formula; space group; case; theory; remark; result; experiment
1T-CoTe2; -; double counting: fixed, bands: r2scan, kelvin: 600; r²SCAN+DMFT at 600 K with a fixed double counting; -; magnetic ions' share of the states at the poorer edge of the gap by DMFT, taken as 0 if there is no gap or a wide band sets it 0.00 %; -
GaHF4; R3c; -; r²SCAN+rVV10; -; formation energy -2.48 eV per atom; -
RuSF2; C2/m; -; r²SCAN+rVV10; -; "density 4.84 g/cm³; energy above competing phases 212 meV/atom; cohesive energy 4.17 eV/atom"; -
wolframite-type VInO4(010); -; -; DFT-r2SCAN; -; ionization potential 7.63 eV; -
iron oxide Fe2O3; P-6m2; -; DFT-HSE06; -; "calculated least direct gap 3.90 eV; density 3.25 g/cm³; energy above competing phases 116 meV/atom"; "Fe2O3 (corundum, R-3c): smallest direct gap 2.58 eV (photoelectrochemical spectral response); Fe2O3 (rhombohedral, R-3c): density 5.2749 g/cm³ (300 K)"
bismuth nickel hafnium oxide Bi2NiHfO6; R-3m; -; r²SCAN+U+rVV10; -; formation energy -1.91 eV per atom; -
intermetallic Mn2TiSn(110); Fm-3m; -; DFT-r2SCAN; -; surface energy 1.35 J/m²; -
cesium barium iodide Cs4BaI6; R-3c; -; SCAN; -; volume 54.5 Å³ per atom; -
lithium niobium oxide Li5Nb2O8; P1; -; DFT-HSE06; -; calculated band gap 2.42 eV; -
silver gold selenide AgAuSe; C2/m; -; DFT-r2SCAN; -; "density 9.24 g/cm³; energy above competing phases 6 meV/atom; cohesive energy 3.05 eV/atom; states at Fermi level 0.06 per eV per atom"; -
bismuth copper selenide Bi2Cu2Se5; R-3m; -; r²SCAN+rVV10; -; formation energy -0.31 eV per atom; -
rhombohedral FeF3; -; -; r²SCAN+U+rVV10; -; formation energy -2.63 eV per atom; formation enthalpy -1042 kJ/mol (298 K)
yttrium iron sulfide Y2FeS5; P21/c; -; r²SCAN+rVV10; -; "density 4.06 g/cm³; energy above competing phases 80 meV/atom; cohesive energy 5.27 eV/atom"; -
AuCrF7; P1; -; r²SCAN+U+rVV10; -; "largest atomic moment 1.57 μB; magnetisation 0.00 T; lead of parallel spins over the best other order -20 meV per magnetic atom"; -
BeAl2SiN4; I-4; -; DFT-r2SCAN; -; "density 3.26 g/cm³; energy above competing phases 39 meV/atom; cohesive energy 5.83 eV/atom"; -
Fe3Co3C; Pbcm; -; DFT-r2SCAN; -; "density 8.34 g/cm³; energy above competing phases 331 meV/atom; cohesive energy 4.97 eV/atom; states at Fermi level 0.77 per eV per atom"; -
intermetallic NbRuIn2Sn3; Fmm2; -; DFT-r2SCAN; -; volume 22.2 Å³ per atom; -
Mg5Mo2O8; I4/mmm; -; r²SCAN+U; -; net magnetic moment 0.00 μB per atom; -
gallium zirconium oxide Ga2ZrO5; P4/mmm; -; DFT-r2SCAN; -; formation energy -2.53 eV per atom; -
bismuth magnesium telluride Bi2Mg9Te6; C2; -; r²SCAN+rVV10; -; calculated band gap 1.94 eV; -
IrV2O7; Pa-3; -; r²SCAN+rVV10; -; "density 4.33 g/cm³; energy above competing phases 92 meV/atom; cohesive energy 5.70 eV/atom; states at Fermi level 0.30 per eV per atom"; -
titanium manganese zinc nitride Ti3MnZn2N; Fd-3m; -; DFT-PBEsol; -; volume 12.8 Å³ per atom; -
AlO4N(11-20); P61; -; DFT-r2SCAN; may be polar; surface energy 0.67 J/m²; -
barium titanium selenide BaTi2Se5; P-3m1; -; DFT-r2SCAN; -; volume 25.0 Å³ per atom; -
CaGe2Bi2; P21/m; -; DFT-r2SCAN; -; formation energy -0.25 eV per atom; -
infinite-layer NiNdO2; -; -; DFT-r2SCAN; 4f moments left out; growth of the moments for 1% more volume 0.37 %; -
Ru5Fe3Ba2K2As4P4; Cmm2; -; DFT-PBEsol; -; "largest atomic moment 1.17 μB; magnetisation 0.00 T; size of the spin polarisation at Fermi level 0.00 %"; -
ordered GeSe0.75S0.25; Pmn21; -; r²SCANh; -; calculated band gap 1.33 eV; GeSe0.75S0.25 (alloy, Pnma): band gap 1.27 eV (nanostructure, diffuse reflectance)
Ga; Cmcm; no spin; DFT-r2SCAN; -; volume 18.1 Å³ per atom; Ga (Cmcm): volume 18.68 Å³/atom (257 K, diffraction)
W4MnSi2; Cmme; -; DFT-r2SCAN; -; formation energy -0.19 eV per atom; -
dysprosium oxide Dy2O3; R-3c; -; DFT-r2SCAN; -; formation energy -3.86 eV per atom; Dy2O3 (C-type, Ia-3): formation enthalpy -3.862 eV/atom (298.15 K)
aluminum tungsten oxide AlWO4; P-1; -; r²SCAN+U; -; bulk modulus 249 GPa; -